Simulation summary

Rb$_{5}$PH$_{2}$ (P4/mmm, no. 123); PET-MAD-S 1.6+D3(BJ) (machine-learned potential); volume: 36.7 A^3/atom
YAl$_{2}$Si$_{2}$ (P-3m1, no. 164); DFT (PBE); volume: 20.1 A^3/atom [experiment: volume 20.06 Å³/atom (diffraction)]
TaRe (P4/nmm); DFT (PBE); volume: 16.5 A^3/atom
HfZrO4 (Pmmn); DFT (PBE); volume: 11.4 A^3/atom
hexagonal caesium magnesium chloride, -4.5% equibiaxial strain in (0001); revTPSS; volume: 26.9 A^3/atom
ordered Sb$_{2}$S$_{1.5}$Te$_{1.5}$ (C2/m, no. 12); DFT-LDA; volume: 27.9 A^3/atom
MgZn3Te4 (Amm2), +1.5% biaxial strain in the (001) plane; PET-OMat-S (machine-learned potential); volume: 31.2 A^3/atom
Mn$_{2}$Rh$_{3}$Ga$_{2}$As (Pbam, no. 55); DFT (PBE); volume: 14.1 A^3/atom
MgZn3O4 (Pc); rigid-ion Morse (force field); volume: 11.7 A^3/atom
ordered Cd$_{0.5}$Zn$_{0.5}$Te (P-4m2, no. 115), +0.8% strain applied along the [001] axis; DFT (PBE); volume: 32.8 A^3/atom
ScAu$_{2}$FeO$_{4}$ (C2/m, no. 12), -0.5% equibiaxial strain in (001); DFT (r2SCAN); volume: 13.1 A^3/atom
ordered Cd$_{0.5}$Zn$_{0.5}$S$_{0.5}$Se$_{0.5}$ (P3m1, no. 156); MACE-MPA-0 (machine-learned potential); volume: 24.9 A^3/atom
Al$_{2}$NCl (Pmn2$_{1}$, no. 31); rev-vdW-DF2; volume: 16.9 A^3/atom
Sc2GaAlO6 (R3); SevenNet-0 (machine-learned potential); volume: 10.6 A^3/atom
Bi$_{3}$Se$_{4}$ (R-3m, no. 166); PBE+D3(BJ); volume: 28.3 A^3/atom [experiment: volume 29.67 Å³/atom (diffraction)]
TaRu$_{3}$ (R-3m, no. 166); PET-OMat-S (machine-learned potential); volume: 14.8 A^3/atom
NaBiO$_{2}$ (C2/c, no. 15), +1.5% strain applied along the [001] axis; MACE-MPA-0 (machine-learned potential); volume: 16.0 A^3/atom [experiment: unstrained NaBiO2 (C2/c): volume 15.60 Å³/atom (diffraction)]
CaPbNb2O6 (P4/mmm); SevenNet-l3i5 (machine-learned potential); volume: 13.5 A^3/atom
YScInN3 (P-3m1), P-3m1 order with 33% unlike pairs; PET-OMat-S (machine-learned potential); volume: 13.1 A^3/atom
baddeleyite titanium(IV) oxide; DFT (PBEsol); volume: 9.6 A^3/atom [experiment: volume 8.68 Å³/atom (diffraction)]
NaFeMnO4 (Imma), +1.5% uniaxial strain along [001]; PET-OMat-S (machine-learned potential); volume: 11.6 A^3/atom
Mg2BVO6 (R3); DFT (PBEsol); volume: 9.5 A^3/atom
Sr$_{2}$InVO$_{6}$ (Fm-3m, no. 225); DFT (r2SCAN); volume: 12.7 A^3/atom
ordered CdSe$_{0.5}$Te$_{0.5}$ (P-4m2, no. 115); WC; volume: 31.3 A^3/atom
Zr$_{4}$CoAu (I422, no. 97); MACE-MPA-0 (machine-learned potential); volume: 20.0 A^3/atom
Mo$_{7}$Ag (C2/m, no. 12); DFT (PBEsol); volume: 15.5 A^3/atom
YPtCu$_{4}$ (F-43m, no. 216); DFT-LDA; volume: 13.6 A^3/atom
cadmium monoantimonide (Pbca, no. 61), -3% equibiaxial strain in (010); DFT (PBE); volume: 29.3 A^3/atom [experiment: unstrained CdSb (Pbca): volume 28.46 Å³/atom (diffraction)]
Pt$_{3}$Zn$_{3}$Sn$_{2}$ (Pmm2, no. 25); PET-OMAD-S (machine-learned potential); volume: 16.7 A^3/atom
Co$_{15}$Au$_{4}$Sb (P4/mmm, no. 123); DFT (PBE); volume: 12.8 A^3/atom
NbMoN$_{2}$ (P-3m1, no. 164); DFT (PBEsol); volume: 10.2 A^3/atom
rock-salt calcium monosulfide (Fm-3m, no. 225); rSCAN; volume: 23.1 A^3/atom [experiment: volume 23.03 Å³/atom (diffraction)]